Calculated properties

Crystal, Symmetry, Case, Theory, Remark, Result, observed
tetragonal Y2VPO8, "I-4m2, tetragonal", -, GW (G₀W₀@r²SCAN), -, theoretical band gap 5.7 eV, -
tetragonal PdZnAgCu, "P4mm, tetragonal", -, MS-PBEl, -, volume 14 Å³ per atom, -
trigonal GeSnS3Te, "P3m1, trigonal", -, rVV10, -, density of states within about 0.2 eV of the Fermi level 0.436 states/eV per atom, -
tetragonal BaCaMg2, "P4/mmm, tetragonal", same cell size and shape as BaSrMg2, HSE06, -, lowest optical phonon at the zone centre (negative if imaginary) 34.80 cm⁻¹, -
orthorhombic NbNiCu2, "Pmmn, orthorhombic", -, r2SCAN, -, phonon-limited resistivity at 300 K 31 μΩ cm, -
SiGe3O8, C2/m, -, PBEsol, -, lowest optical phonon at the zone centre (negative if imaginary) 166.4 cm⁻¹; mean lattice thermal conductivity at 300 K 32.05 W/(m K); mean lattice thermal conductivity at 300 K with a single isotope of each element 33.43 W/(m K), -
trigonal C2V3Mo, "P-3m1, trigonal", -, r2SCAN, -, volume 11 Å³ per atom, -
tetragonal ZnAl2SnN4, "I-42m, tetragonal", -, HSE06, -, volume 12 Å³ per atom, -
trigonal PtMo2S3Se3, "P3m1, trigonal", -, PET-OMat-S (machine-learned potential), doubtful: it includes the strain energy of another functional's geometry, formation energy -0.4 eV per atom, -
monoclinic Ca2N2S, "C2/c, monoclinic", -0.8% axial strain in the [010] direction, TASK, -, density of states within about 0.2 eV of the Fermi level 0.452 states/eV per atom, -
cubic CdSiF6, "Fm-3m, cubic", under an applied pressure of 16 GPa, rSCAN, -, volume 13 Å³ per atom, -
monoclinic Ta5Ti3C4, "Cm, monoclinic", -, HSE06, -, volume 13 Å³ per atom, -
CaYSb, P4/nmm, -, HSE12s, -, density of states within about 0.2 eV of the Fermi level 0.331 states/eV per atom, -
trigonal HfZrSe2Te2, "P3m1, trigonal", -, r²SCAN+rVV10, -, lowest optical phonon at the zone centre (negative if imaginary) 21.87 cm⁻¹, -
tetragonal MgCo2Al3, "P4/mmm, tetragonal", -, MACE-MPA-0 (machine-learned potential), -, lowest optical phonon at the zone centre (negative if imaginary) 111.2 cm⁻¹, -
orthorhombic germanium(II) selenide, -, "(001) biaxial strain, ε = -1%", rVV10, -, lowest optical phonon at the zone centre (negative if imaginary) 27.02 cm⁻¹, -
Pt2CuAl, P4/mmm, -, LAK, -, density of states within about 0.2 eV of the Fermi level 0.190 states/eV per atom; mean Fermi velocity 6.161 10⁵ m/s, -
AlGa4Sb2As3, Cm, -, r2SCAN, -, electron effective mass 0.05 electron masses, -
hexagonal In2GaAlO6, "P-6m2, hexagonal", -, mTASK, doubtful, hole mass (harmonic mean over directions) 1.989 m_e, -
tetragonal TiPtNiZn, "I-4m2, tetragonal", -, MGGAC, "doubtful: the average over energy may be far from the value at the Fermi level itself, and can even change the other way", density of states within about 0.2 eV of the Fermi level 0.469 states/eV per atom, -
orthorhombic InTeS, "Cmcm, orthorhombic", under an applied pressure of 4.5 GPa, PBEsol, "doubtful: the k-mesh, or the interpolation on it, may be too coarse", lowest optical phonon at the zone centre (negative if imaginary) -42.33 cm⁻¹, -
hexagonal YHAt2, "P63/mmc, hexagonal", -, PET-MAD-S 1.6+D3(BJ) (machine-learned potential), -, formation energy -1.3 eV per atom, -
monoclinic BaAgAuF6, "C2, monoclinic", applied [001]–[010] shear of +2.25%, vdW-DF-C09, doubtful: the gap is so narrow that the bands may be crossed or inverted, theoretical band gap 0.1 eV, -
cubic VGe, "P213, cubic", -, MACE-MPA-0 (machine-learned potential), -, lowest optical phonon at the zone centre (negative if imaginary) 98.02 cm⁻¹, -
tetradymite-type Te2Bi2Se, "R-3m, rhombohedral", -, r²SCAN+D3(BJ), without LO-TO splitting, highest zone-center phonon 156 cm⁻¹, "highest zone-centre phonon 154.6 cm⁻¹ (ordered tetradymite, quintuple layers Te-Bi-Se-Bi-Te, single crystal, 10 K, Raman scattering)"
orthorhombic TiAuInGa, "Pmmm, orthorhombic", -, r2SCAN, -, volume 18 Å³ per atom, -
monoclinic Rb2CdThSe4, "P2/m, monoclinic", -, r2SCAN, -, electron effective mass 0.29 electron masses, -
trigonal BaSbAsO6, "P312, trigonal", under an applied pressure of 8 GPa, HSE06, -, theoretical smallest direct gap 5.599 eV, -
hexagonal CsVCl3, P63/mmc, -, WC, not the ground state, largest spin moment on one atom 2.430 μB, "ordered moment 1.97 μB (for V, neutron diffraction)"
tetragonal Ga5As4Sb, "I-4m2, tetragonal", -, PET-OMat-S (machine-learned potential), -, shear modulus (Hill average) 35.22 GPa; Young's modulus (Hill average) 87.28 GPa; elastic constant C11 108.4 GPa; elastic constant C12 19.80 GPa; elastic constant C13 39.34 GPa; elastic constant C33 87.69 GPa, -
orthorhombic Al5Sb3Se3, "Pmm2, orthorhombic", same cell size and shape as Al5As3Se3, PBEsol, -, theoretical band gap 0.0 eV, -
tetragonal AlGaSe5, "I-4, tetragonal", under an applied pressure of 0.5 GPa, r2SCAN, -, change in volume -2.076 %, -